First-principles data

r2SCAN+U run on PdTiO3 [R-3] finished: magnetic moment = 0.00 Bohr magnetons per atom
HSE06 run on Tc3Mo2La5BaLiO18 [P1, No. 1] finished: magnetic moment = 0.10 Bohr magnetons per atom
HSE06 run on tetragonal copper ferrite finished: magnetic moment = 1.29 Bohr magnetons per atom; vs experiment: CuFe2O4 (spinel): saturation moment per atom 0.186 μB
r2SCAN run on Mn3GeP4 [Cm] finished: magnetic moment = 0.00 Bohr magnetons per atom
r2SCAN run on Tc2Re2Al6La6Sr9O35 [C2/m, No. 12] finished: magnetic moment = 0.00 Bohr magnetons per atom
r2SCAN+U run on CdVO3 [Imma] (remark: the magnetic order is undecided) finished: magnetic moment = 0.20 Bohr magnetons per atom; vs experiment: CdVO3 (Pnma): net moment 0.2 μB/atom (roughly, at 2 K, by SQUID magnetometry, on a polycrystal)
r2SCAN+rVV10 run on Ga2GeSb [Amm2, No. 38] finished: magnetic moment = 0.00 Bohr magnetons per atom
r2SCAN+U run on CsNiO2 [Fd-3m] finished: magnetic moment = 0.00 Bohr magnetons per atom
r2SCAN+rVV10 run on Ga3SbAs2 [Cc, No. 9] finished: magnetic moment = 0.00 Bohr magnetons per atom
r2SCAN+rVV10 run on AlSmSF4 [P21/c, No. 14] (remark: 4f moments left out) finished: magnetic moment = 0.00 Bohr magnetons per atom
r2SCAN+rVV10 run on CoNiMgCuSe4 [P21/m, No. 11] (remark: the magnetic order is undecided) finished: magnetic moment = 0.28 Bohr magnetons per atom
r2SCAN run on Li4O [Pmmn, No. 59] finished: magnetic moment = 0.00 Bohr magnetons per atom